Calculated properties

When AgCd2GaSe4 (Pmn21) is measured, the band gap is 1.7 eV (293 K, optical absorption edge). When silver cadmium gallium selenide (AgCd2GaSe4) [#8] is calculated with evGW0 from r2SCAN, the Eg^dir (evGW₀) is 0.63 eV.